Simulation summary

Al$_{6}$Co$_{5}$Ru (P4/mmm), point defect Ir$_\text{Co}$ (site 1 of 3), 1 out of 10
functional: PBE
unit-cell edge length a: 4.100 Å
lattice constant c: 8.679 Å
average nearest-neighbor distance at the 8-coordinate dopant site: 2.548 Å
change in cell volume per atom: 1.664 %

CaMg, (11-20) film, about 7 Å thick ({110} on the underlying cubic axes)
functional: PBE
unit-cell edge length a: 5.938 Å
b-axis lattice constant: 6.415 Å
avg. NN distance r$_{NN}$: 3.313 Å
distance between the outermost atomic planes: 5.801 Å

sudburyite (palladium monoantimonide)
functional: LDA
unit-cell edge length a: 4.063 Å
lattice constant c: 5.531 Å
crystallographic density D$_{x}$: 9.581 g/cc
avg. NN distance r$_{NN}$: 2.723 Å
min. internuclear distance: 2.723 Å
lab value: a = 4.07, c = 5.582 Å (NiAs type), density = 9.41 g/cm³ (sudburyite, X-ray density)

anti-Ruddlesden–Popper Ca$_{4}$As$_{2}$O
functional: r2SCAN
unit-cell edge length a: 4.547 Å
lattice constant c: 15.40 Å
lab value: a = 4.537 Å